First-principles data

formula; space group; system; theory; remark; result; expt.
Zr3NbC4; Cmmm; -; PET-OMAD-S (machine-learned potential); -; mean atomic volume 12.2 Å3/atom; -
tetragonal SrLiN; I4mm, tetragonal; -; SCAN; -; theoretical minimum direct energy gap 1.624 eV; -
tetragonal Pb₃Sn₂SeTe₄; I4mm, tetragonal; -; r2SCAN meta-GGA; -; mean atomic volume 33.1 Å3/atom; -
MgZnPbSnSe4; P2/m; -; SevenNet-l3i5 (machine-learned potential); without LO-TO splitting; top zone-centre optical mode 193 cm-1; -
monoclinic Ba₂SiF₈; C2/m, monoclinic; -; DFT (PBEsol); without LO-TO splitting; top zone-centre optical mode 776 cm-1; -
cubic Ba₂AuCu; Fm3̄m, cubic; same cell size and shape as Ca₂AuCu; AM05; without LO-TO splitting; top zone-centre optical mode 141 cm-1; -
cubic Cs₂NaInH₆; Fm3̄m, cubic; P = 3 GPa; PET-MAD-S 1.6 (machine-learned potential); -; mean atomic volume 15.6 Å3/atom; -
tetragonal Rb₂PdH₂; I4/mmm, tetragonal; -; PET-OMat-S (machine-learned potential); without LO-TO splitting; top zone-centre optical mode 1601 cm-1; -
rhombohedral Sr₂SCl₂; R3̄m, rhombohedral; same cell size and shape as Sr₂SBr₂; vdW-DF-cx; -; theoretical E_gap 4.04 eV; -
tetragonal TaCuGeSi; P4/nmm, tetragonal; -; r2SCAN meta-GGA; -; "phonon-limited in-plane resistivity ρ_ab at room temperature 44.66 μΩ-cm; 300 K lattice-scattering resistivity along c 98.56 μΩ-cm; electron-phonon coupling constant λ 0.250; electronic mean free path at room temperature 8.341 nm"; -
trigonal ordered CdSe₀.₇₅Te₀.₂₅; P3m1, trigonal; -; r2SCAN meta-GGA; -; "lowest q = 0 optical phonon frequency ν_opt (minus sign if imaginary) 24.72 cm-1; direction-averaged lattice contribution to the thermal conductivity at room temperature 4.611 W/m-K; lattice thermal conductivity perpendicular to the c axis at room temperature 4.784 W/m-K; c-axis lattice thermal conductivity at room temperature 4.265 W/m-K; Tr(κ_L)/3 at room temperature with zero isotopic mass variance 4.684 W/m-K"; -
tetragonal W₂GaP; P4mm, tetragonal; same cell size and shape as W₂SiP; DFT (PBEsol); -; "electronic DOS in a window of about ±0.2 eV centered on the Fermi energy 0.288 states/eV per atom; average v_F 4.008 10⁵ m/s"; -
rhombohedral NaIrS₂; R3̄m, rhombohedral; -; HSE06 hybrid DFT; -; theoretical E_gap 2.15 eV; -
monoclinic ZnCdSSe; Cm, monoclinic; P = 1.5 GPa; r2SCAN meta-GGA; -; mean atomic volume 23.5 Å3/atom; -
orthorhombic Sc₂FeRuIn₂; Amm2, orthorhombic; uniaxially strained by +3.6% along [100]; DFT-LDA; -; "E_strained − E_unstrained 11.37 meV per atom; uniaxial stress σ (positive in tension) 6.136 GPa"; -
orthorhombic HfZr₂TiN₄; Pmmm, orthorhombic; -; r2SCAN meta-GGA; -; mean atomic volume 11.4 Å3/atom; -
orthorhombic In₅NP₄; Imm2, orthorhombic; -; r2SCAN meta-GGA; -; "calculated density 5.057 g/cm^3; mean nearest-neighbor separation 2.406 Å; lattice parameter a 4.044 Å; b-axis lattice constant 20.36 Å; c 5.679 Å; first-shell ⟨d⟩ at the In site 2.437 Å"; -
monoclinic HgCdSn₂Se₄; C2/m, monoclinic; -; DFT (PBEsol); -; mean atomic volume 24.3 Å3/atom; -
orthorhombic In₃AsSb₂; Imm2, orthorhombic; -; mBJ; -; theoretical E_gap 0.22 eV; -
orthorhombic ordered Cs₀.₅Rb₀.₅S; Imm2, orthorhombic; -; DFT (PBEsol); -; ΔE_f -0.97 eV atom⁻¹; -
tetragonal K₂N₃Br; P4/mbm, tetragonal; -; revTPSS; -; mean atomic volume 22.2 Å3/atom; -
Cd3Hg3S4Se2; P3m1; -; B3PW91; -; mean atomic volume 27.2 Å3/atom; -
orthorhombic CuAsSe; Pnma, orthorhombic; -; r2SCAN meta-GGA; -; mean atomic volume 21.4 Å3/atom; CuAsSe (Pbcn): volume 21.29 Å³/atom (diffraction)
monoclinic Zr₂CoNi; P2₁/m, monoclinic; (001) biaxial strain, ε = +1%; r2SCAN meta-GGA; -; lowest q = 0 optical phonon frequency ν_opt (minus sign if imaginary) 91.70 cm-1; -
HgO; P3221; +4.5% biaxial strain in the (11-20) plane; HSE06+D3(BJ); -; theoretical E_gap 2.84 eV; unstrained HgO (montroydite, Pnma): band gap 1.9 eV
cubic VRuIrGa; F4̄3m, cubic; P = 3 GPa; r2SCAN meta-GGA; -; lowest q = 0 optical phonon frequency ν_opt (minus sign if imaginary) 197.3 cm-1; -
Pd5Cd; P4/mmm; -; r2SCAN meta-GGA; -; mean atomic volume 15.6 Å3/atom; -
monoclinic TaAl₂F₈; C2/m, monoclinic; -; r2SCAN+rVV10; -; ΔE_f -2.92 eV atom⁻¹; -
tetragonal YW₂Si₂C; P4/mmm, tetragonal; -; SCAN+rVV10; -; electronic DOS in a window of about ±0.2 eV centered on the Fermi energy 0.366 states/eV per atom; -
orthorhombic TiNi (nitinol); Pmma, orthorhombic; same cell size and shape as TiPd; HISS; -; "electronic DOS in a window of about ±0.2 eV centered on the Fermi energy 0.638 states/eV per atom; average v_F 2.852 10⁵ m/s"; -
monoclinic Ga₃AlPN₃; Pm, monoclinic; -; DFT (PBEsol); -; "electronic DOS in a window of about ±0.4 eV centered on the Fermi energy 0.046 states/eV per atom; shear modulus (VRH average) 82.37 GPa; polycrystalline Young's modulus (Hill) 208.7 GPa; maximum phonon frequency at Γ (simulation cell) 673.0 cm-1; energy relative to the composition-weighted average of Ga₃AlN₄ and Ga₃AlP₄ in their Pmm2 forms 160.2 meV per atom; Poisson's ratio (Voigt–Reuss–Hill average) 0.267"; -
tetragonal MgRu₂B₂; P4/mbm, tetragonal; -; r2SCAN meta-GGA; -; ΔE_f -0.27 eV atom⁻¹; -